Calculated properties

| Compound | Space group | Case | Method | V/N [Å^3/atom] | observed |
|---|---|---|---|---|---|
| hafnium zirconium titanium oxide (Hf2ZrTiO8) | P-42m | +1.5% biaxial strain in the (001) plane | PET-OMat-S (machine-learned potential) | 11.2 | - |
| lithium sodium fluoride (Li4NaF5) | I4/mmm | - | GGA-PBEsol | 9.1 | - |
| lead mercury sulfide (PbHgS2) | P3m1 | - | WC | 29.5 | - |
| HfSSe | P3m1 | - | DFT-LDA | 21.9 | - |
| Ge2Si | P3m1 | - | DFT-LDA | 21.0 | - |
| TaNbC | P-3m1 | - | GGA-PBEsol | 13.7 | - |
| tungsten molybdenum nitride (WMoN2) | Amm2 | - | GGA-PBEsol | 10.1 | - |
| AuCuCd2Pb2 | F222 | - | GGA-PBE | 23.0 | - |
| niobium dioxide (NbO2) | I4_1/amd | -0.5% uniaxial strain along [110] | GGA-PBEsol | 11.6 | unstrained NbO2 (I41/a): volume = 11.68 Å³/atom (diffraction) |
| hcp Re | P63/mmc | - | PET-OMAD-S (machine-learned potential) | 14.6 | volume = 14.71 Å³/atom (diffraction) |
| CSi7 | Pmm2 | - | GFN1-xTB (tight binding) | 18.8 | - |
| calcium zinc silicide (Ca2Zn3Si) | R-3m | - | PET-OMAD-S (machine-learned potential) | 18.5 | - |
| Sn4Si4C5Ge3 | P3m1 | - | rev-vdW-DF2 | 17.3 | - |
| barium calcium antimonide (BaCa2Sb2) | Cmc2_1 | - | MACE-MPA-0 (machine-learned potential) | 36.5 | - |
| yttrium scandium aluminum nitride (Y3Sc2AlN6) | Cm | -0.8% biaxial strain in the (100) plane | GGA-PBEsol | 12.3 | - |
| Ag3AsO3 | R3c | - | MACE-MPA-0 (machine-learned potential) | 14.7 | - |